DFT results

SrAu2Ga (R-3m) by mBEEF -> average volume per atom 23.7 Å³ per atom
MgZnSe2 (P3m1), -1% strain applied along the [0001] axis by DFT (PBEsol) -> average volume per atom 24.1 Å³ per atom
Mg2NH (R-3m) by DFT (PBEsol) -> average volume per atom 11.0 Å³ per atom
VRuPt2 (P4/mmm) by SevenNet-l3i5 (machine-learned potential) -> average volume per atom 14.5 Å³ per atom
ZnO (P3m1) by DFT (r2SCAN) -> average volume per atom 11.8 Å³ per atom; vs experiment: ZnO (P63mc): volume = 11.90 Å³/atom (293 K, diffraction)
In3Al2N5 (Imm2) by PET-MAD-S 1.6+D3(BJ) (machine-learned potential) -> average volume per atom 13.2 Å³ per atom
Li5VO5 (C2/m) by PET-OMAD-S+D3(BJ) (machine-learned potential) -> average volume per atom 8.4 Å³ per atom
scheelite-type LuVO4 (I41/a), at 5 GPa by DFT (LDA) -> average volume per atom 10.6 Å³ per atom; vs experiment: LuVO4 (I41/amd) at ambient pressure: volume = 12.80 Å³/atom (298 K, diffraction)
Ga4As2PSb (I-4) by hybrid DFT (HSE06) -> average volume per atom 23.6 Å³ per atom
Pb4MgS5 (R-3m) by DFT (r2SCAN) -> average volume per atom 24.8 Å³ per atom
Cs2ThSnS4 (P2/m) by OFR2 -> average volume per atom 30.6 Å³ per atom
PtPdCu6 (P4/mmm) by MACE-MPA-0 (machine-learned potential) -> average volume per atom 12.9 Å³ per atom
In2Ga3As2Sb3 (R3m) by r2SCAN+SOC -> average volume per atom 28.8 Å³ per atom
NaAlVO4 (I-4) by DFT (r2SCAN) -> average volume per atom 14.4 Å³ per atom
SrAg4Sb2 (R-3m), +2% uniaxial strain along [11-20] by DFT (r2SCAN) -> average volume per atom 23.7 Å³ per atom; vs experiment: unstrained SrAg4Sb2 (R-3m): volume = 23.19 Å³/atom (295 K, diffraction)
CdZn5O6 (P31m) by DFT (PBEsol) -> average volume per atom 12.4 Å³ per atom